Simulation summary

- Sc₇SnO₁₂ in #1, close pair: HSE06 calculated largest energy gap near the Fermi level 2.836 eV, calculated gap between the highest occupied and lowest unoccupied levels 2.638 eV
- In₂GaAl₄P₇ in #8, Zn replacing Al (site 4 of 4), 1 in 8: HSE06 calculated largest energy gap near the Fermi level 2.010 eV, calculated gap between the highest occupied and lowest unoccupied levels 0.000 eV
- Ca₂SbAt in #166, neutral He at an interstitial site, 28-atom cell: sX-LDA (remark: doubtful: the step to a band edge, which was taken from another method's bands, may not hold here) calculated largest energy gap near the Fermi level 1.290 eV, calculated gap between the highest occupied and lowest unoccupied levels 1.290 eV
- Li2BF5 in Fddd: WC calculated largest energy gap near the Fermi level 7.967 eV, calculated gap between the highest occupied and lowest unoccupied levels 7.967 eV
- huanzalaite (MgWO₄), Ge replacing W, 1 in 8: HISS calculated largest energy gap near the Fermi level 3.895 eV, calculated gap between the highest occupied and lowest unoccupied levels 3.895 eV, total magnetic moment per cell 2 μ_B, maximum site-projected spin moment 0.840 μ_B [expt.: MgWO4 (P2/c): optical gap = 4.17 eV (at an unstated temperature, by ultraviolet–visible spectroscopy, on a sample made by solid-state reaction)]
- t-ZrO₂: TM calculated largest energy gap near the Fermi level 4.147 eV, calculated gap between the highest occupied and lowest unoccupied levels 4.147 eV [expt.: band gap = 5.8 eV (tetragonal)]
- LiMnSb in P4/nmm: LDA+U calculated largest energy gap near the Fermi level 0.747 eV, calculated gap between the highest occupied and lowest unoccupied levels 0.747 eV
- Ba₃W₂O₉ in #167, Sb replacing W, 1 in 4: r2SCAN calculated largest energy gap near the Fermi level 3.811 eV, calculated gap between the highest occupied and lowest unoccupied levels 0.031 eV